First-principles data

Calculations on Cu2LaGe2 in I4/mmm with HSE06 (remark: without LO-TO splitting) yield a highest Γ-point phonon frequency of 227 cm⁻¹.
Calculations on Ni4Nb4Si3Ge in I4mm with PBEsol yield a cell volume per atom of 13.5 A^3/atom.
With PBEsol, we obtain for CdAuNiSr in R3m (+3% (11-20) biaxial strain) a lowest ω_opt(Γ) (< 0 if imaginary) of 65.27 cm⁻¹.
With HSE06@PBE, we obtain for KBe2BO3F2 in R32 a calculated minimum direct energy gap of 8.034 eV. Measurements on it find an optical gap of 8.43 eV (UV absorption edge).
Calculations on TiCu3 in P4/mmm with PET-OMAD-S (machine-learned potential) yield a cell volume per atom of 12.4 A^3/atom.
With r2SCAN, we obtain for CaNiPt2Al2 in Cmmm a mass density of 9.054 g cm⁻³, an average nearest-neighbor distance of 2.575 Å, an a of 5.605 Å, a b lattice parameter of 9.192 Å, a length of lattice vector c of 3.865 Å and an average distance from Ni to its 8 nearest neighbors of 2.550 Å.
With r2SCAN, we obtain for CaLaAuCu in Amm2 (on the lattice of CaLaPdCu) (remark: without LO-TO splitting) a highest Γ-point phonon frequency of 187 cm⁻¹.
With GFN1-xTB (tight binding), we obtain for wurtzite boron phosphide in P63mc (+1.5% (10-10) biaxial strain) a strain energy of 6.711 meV atom⁻¹ and a mean in-plane stress (negative in compression) of 5.829 GPa.